Calculated properties

RPBE predicts that the (11-20) surface of wurtzite AlAs (P63mc) (4.0 Å film) has an ionisation energy of 5.49 eV. When AlAs (F-43m) is measured, the ionisation energy is 6 eV.
DFT-PBEsol predicts that Li₄Hf₂MoWO₁₂ (C2) (remark: doubtful: it includes the strain energy of another functional's geometry) has a heat of formation of -2.55 eV per atom.
DFT (r2SCAN) gives the Sb_Ti defect (site 1 of 2) in LaTi₂TaO₈ (I4̄m2) (1 in 6) (remark: doubtful: it includes the strain energy of another functional's geometry) a substitutional energy of 7.47 eV.
DFT (r2SCAN) gives the neutral V_Mo defect (site 1 of 2) in TiMoN₂ (P3m1) (32-atom cell) a near-Fermi-level density of states (DOS, window half-width ≈ 0.4 eV) of 0.434 states/eV per atom.
revPBE predicts that lithium metatantalate (C2/m) has a volume of 12.9 A^3/atom. As measured, LiTaO3 (R3c) has a volume of 10.56 Å³/atom (diffraction).
DFT (LDA) gives the neutral Cdᵢ defect in AuCdSb (F4̄3m) (24-atom cell) (remark: doubtful: the average over energy may be far from the value at the Fermi level itself, and can even change the other way) a near-Fermi-level density of states (DOS, window half-width ≈ 0.4 eV) of 0.336 states/eV per atom.
PBE+D3(BJ) gives an atomically thin sheet of In₂SeS (Cm) (1 layer) a cleavage energy of 0.30 J/m².
PET-OMat-S (machine-learned potential) predicts that Ta substituting for Na in BaNaP6 (Cm) (1 in 4) has a substitutional energy of 1.11 eV.
DFT-PBEsol predicts that KSn₂AsBr₂ (112̄0) (P6̄m2) (4.2 Å film) has an ionisation energy of 4.50 eV.
DFT-PBE predicts that AlCu (112̄0) (R3̄m) (4.2 Å film) has a surface energy per unit area of 1.24 J/m².
DFT-PBE gives InAl₂As₃ (010) (Imm2) (18.7 Å film) a calculated band gap of 0.86 eV.
PET-OMAD-S (machine-learned potential) gives GeSi₃ (Fmm2) a heat of formation of 0.11 eV per atom.
r²SCAN+rVV10 predicts that a sheet of Al2TeSe (R3m) (4 layers) (remark: doubtful) has a CBM depth below vacuum of 3.67 eV.
DFT-PBE predicts that InAu₂BiSb₂ (112̄0) (R3m) (4.6 Å film) has a CBM depth below vacuum of 4.01 eV.
HSE06@PBE gives Mo2S3Se (P-3m1) a calculated largest E_g near the Fermi energy of 0.960 eV and a calculated energy separation between the highest filled and lowest empty states of 0.960 eV. Measurements on Mo2S3Se (alloy, P63/mmc) find an optical gap of 1.79 eV (1 layer, photoluminescence).
DFT-PBE gives CdZnO₂ (112̄0) (R3m) (3.4 Å film) a surface energy per unit area of 0.52 J/m².
MACE-MPA-0 (machine-learned potential) gives In₃Al₃P₂As₄ (C222) a volume of 25.3 A^3/atom.
HSE06@PBE gives In₄AlP₅ (100) (I4̄) (18.5 Å film) a calculated smallest direct gap of 1.713 eV. In experiments on Al0.2In0.8P (P63mc), the band gap is 1.8 eV (nanostructure, 300 K, broad cathodoluminescence peak assigned to the shell).
DFT (r2SCAN) predicts that HfOTe (112̄0) (P3m1) (3.5 Å film) has a CBM depth below vacuum of 3.74 eV.
DFT-PBE predicts that SrCaIr3O8 (R3m) (remark: doubtful: it includes the strain energy of another functional's geometry) has a Ca₂Ir₃O₈–Sr₂Ir₃O₈ mixing energy (R3̄m endmembers as reference) of 4.020 meV atom⁻¹.
DFT-PBE predicts that a thin (001)-oriented layer of palladium (about 10 Å thick, with Cu for the outermost Pd) has a vacuum work function of 4.49 eV.
DFT-PBE gives a neutral W vacancy in WSe2 (P63/mmc) (under -3% of biaxial strain in the (0001) plane, 24-atom cell) a calculated largest E_g near the Fermi energy of 0.242 eV and a calculated energy separation between the highest filled and lowest empty states of 0.000 eV. Experimentally, undoped WSe2 (layer-type, P63/mmc) has a band gap of 1.2 eV.
PBE+D3(BJ) predicts that Sb substituting for Te in Pt2S2SeTe (Pm) (1 in 8) has a substitutional energy of -0.15 eV.
PBE+D3(BJ) gives an atomically thin sheet of HfZrSnSe₆ (P312) (1 layer) an avg. NN distance r_NN of 2.691 angstrom, a geometric thickness (center to center of the outermost atoms) of 3.198 angstrom and an a-axis length of 6.550 angstrom.